compound & space group & case & method & remark & result & expt. \\
\hline
Cd3F2Br4 & I4/mmm & +2.4% biaxial strain in the (001) plane & SevenNet-0 (machine-learned potential) & - & E_strained − E_unstrained 5.651 meV per atom; average in-plane stress (tensile positive) 1.116 GPa & - \\
orthorhombic LaBCO & - & ε_[001] = -3%, uniaxial & DFT-PBEsol & doubtful & DOS within ~0.4 eV of EF 0.377 states/eV per atom & - \\
HfNb7N8 & #47 & - & PET-OMAD-S (machine-learned potential) & - & volume per atom 11 A^3/atom & - \\
2H-tungsten(IV) selenide & #194 & - & GFN1-xTB (tight binding) & - & volume per atom 19 A^3/atom & volume 20.15 Å³/atom (diffraction) \\
Ti2Ni2GeSi & #31 & - & DFT (LDA) & doubtful: the average over energy may be far from the value at the Fermi level itself, and can even change the other way & DOS within ~0.4 eV of EF 0.575 states/eV per atom & - \\
disilicon dinitride oxide & #36 & -1.5% biaxial strain parallel to (010) & DFT (LDA) & - & calculated bandgap energy 5.4 eV & - \\
Sc2AsPO8 & #119 & +3% uniaxial deformation along [100], cell otherwise fixed & SevenNet-0+D3(BJ) (machine-learned potential) & - & E_strained − E_unstrained 7.062 meV per atom; uniaxial stress (+ tensile, − compressive) 6.331 GPa & - \\
BeGeN2 & #187 & - & DFT (LDA) & doubtful: it includes the strain energy of another functional's geometry & formation enthalpy 0.1 eV/atom & - \\